First-principles data

At the DFT-PBEsol level, CoLaH6 (space group R-3m) shows a static relative permittivity of 28.3. At the DFT-HSE06 level, CsRbBi2S4 (space group C2) shows a min. Cs–1NN distance of 3.496 Å and a maximum distance from Cs to its first-shell neighbors of 3.506 Å. According to DFT-HSE06, PbCdSn2Se4 (space group C2/m) (-1.5% biaxial strain in the (010) plane) has a calculated minimum vertical band gap of 0.933 eV, an elastic strain energy of 3.373 meV per atom and a mean in-plane stress (negative in compression) of -1.375 GPa. According to DFT-HSE06, AgIr7 (space group P4/mmm) has a V/N of 14.4 Å3/atom. According to optB88-vdW, Ga2YGe2 (space group I4/mmm) has a calculated E_gap of 0.00 eV. At the EAM (force field) level, Pt2FeMg (space group P4/mmm) (biaxial ε∥ = -0.5%, (001) plane) (remark: doubtful: it relaxed to a cell whose proportions differ from the given one's by over 8%) shows a lowest optical phonon frequency at Γ (imaginary shown as negative) of 68.24 cm-1. According to DFT-PBEsol, wolframite-type ScNbO4 (space group P2/c) (+3% biaxial strain in the (001) plane) has an elastic strain energy of 17.55 meV per atom and a mean in-plane stress (negative in compression) of 7.788 GPa. According to DFT-r2SCAN, AgSr2LiP2 (space group P-6m2) has a V/N of 22.8 Å3/atom. According to optB88-vdW, Sn3CuBa (space group I4mm) (under biaxial strain of +1% in the (100) plane, other dimensions fixed) has an electronic DOS in a window of about ±0.2 eV centered on the Fermi energy of 0.310 states/eV per atom, an elastic strain energy of 1.768 meV per atom and a mean in-plane stress (negative in compression) of 0.979 GPa. According to DFT-r2SCAN, ZnN6 (space group C2) (-0.8% biaxial strain in the (001) plane) has a lowest optical phonon frequency at Γ (imaginary shown as negative) of 50.44 cm-1, an average ε∞ of 2.951 and a mean long-wavelength refractive index of 1.718. According to DFT-PBEsol, HgSnZn2Te4 (space group C2/m) has a bulk modulus K of 57 GPa. At the HSE06+D3(BJ) level, stibnite (antimony(III) sulfide) shows a calculated E_gap of 1.83 eV. Experimentally, it has a band gap of 1.7 eV (orthorhombic stibnite, single crystal, optical absorption). At the DFT-r2SCAN level, Sr3Na3AsSb2 (space group P-62m) (external pressure of 4.5 GPa) shows a lowest optical phonon frequency at Γ (imaginary shown as negative) of 97.18 cm-1, an average ε∞ of 7.698 and a mean long-wavelength refractive index of 2.775. At the PET-MAD-S 1.6 (machine-learned potential) level, Ga5N2As3 (space group R3m) (in the unit cell of Ga5N2P3) (remark: without LO-TO splitting) shows a maximum zone-center phonon frequency (no LO-TO splitting) of 681 cm-1. According to DFT-r2SCAN, discandium carbide (space group Fd-3m) (remark: without LO-TO splitting) has a maximum zone-center phonon frequency (no LO-TO splitting) of 616 cm-1. At the v2-sregTM level, Au3Cs3P2 (space group R-3m) shows a directionally averaged hole effective mass (harmonic mean) of 0.667 m_e. According to DFT-PBEsol, AuRu2Hf3 (space group P4/mmm) has a bulk modulus K of 189 GPa. According to DFT-HSE06, TaCo2Ga (space group Fm-3m) (-3.6% biaxial strain in the (001) plane) has an electronic DOS in a window of about ±0.2 eV centered on the Fermi energy of 0.158 states/eV per atom, a degree of spin polarisation around EF of 66.26 %, a largest atomic spin magnetic moment of 1.317 μB, an elastic strain energy of 31.57 meV per atom and a mean in-plane stress (negative in compression) of -10.89 GPa. According to DFT-r2SCAN, silver plumbite (space group C2/c) (under biaxial strain of +2.4% in the (010) plane, other dimensions fixed) has a calculated minimum vertical band gap of 2.048 eV. At the DFT-r2SCAN level, MnFr2I6 (space group Fm-3m) shows a V/N of 43.8 Å3/atom. According to DFT-r2SCAN, HgIn4Sb4S (space group R3m) (+2% uniaxial strain along [1-100]) has a lowest optical phonon frequency at Γ (imaginary shown as negative) of 10.12 cm-1. At the DFT-PBEsol level, SnGe7 (space group Pmm2) (remark: without LO-TO splitting) shows a maximum zone-center phonon frequency (no LO-TO splitting) of 276 cm-1. In the lab, Ge0.875Sn0.125 (alloy, diamond cubic, biaxially strained, Fd-3m) shows a highest zone-centre phonon of 295 cm⁻¹ (film, 125 K, Raman spectroscopy). At the r2SCAN+D3(BJ)-ATM level, Zr2GaN (space group P63/mmc) shows an enthalpy of formation of -1.31 eV atom⁻¹. According to MACE-MPA-0 (machine-learned potential), SnIn2Cu6Rh3 (space group C2/m) has an enthalpy of formation of -0.17 eV atom⁻¹.